DFT results

Zr2CSn MAX phase in P63/mmc, (11-20) surface, 5.0 Å film by PBEsol => computed band gap 0.00 eV
ZnMgO2 in I4_1/amd, (001)-oriented surface, 10.6-Å-thick slab by PBEsol => computed band gap 1.39 eV; vs observed: ZnMgO2 (alloy, P63mc): band gap 4.5 eV (film)
BiSbSe2Te in C2/m by HSEsol => computed band gap 0.53 eV; vs observed: BiSbSe2Te (phase not stated): band gap 0.3 eV (single crystal, approximate, bulk gap of topological insulator)
SnGe in R-3m, (11-20) surface, 6.5 Å film, hydrogen-capped by PBEsol => computed band gap 0.83 eV
antimony(III) telluride (Sb2Te3) in Pnma, 2D slab, 2L by HSE06@PBE => computed band gap 0.83 eV; vs observed: bulk Sb2Te3 (R-3m): band gap 0.3 eV (300 K)
BiSbBr6 in C2, 2D slab, 2L by revPBE+D3(BJ) => computed band gap 2.50 eV
MoWTe4 in C2/m by SCAN => computed band gap 0.85 eV
InAl5P2As3Sb in P1 by PBE => computed band gap 1.15 eV
wurtzite indium nitride in P6_3mc, (11-20)-oriented surface, 5.4-Å-thick slab by HSEsol => computed band gap 1.17 eV; vs observed: bulk InN (P63mc): band gap 0.7 eV (photoluminescence)
YNd in R-3m by LDA (VWN) (remark: not the ground state) => computed band gap 0.00 eV
TiIn2MgN4 in P-6m2 by HSE06 => computed band gap 1.29 eV
lithium aluminum oxide (LiAlO2) in P4_12_12, (001)-oriented surface, 11.0-Å-thick slab by HSE06 => computed band gap 5.50 eV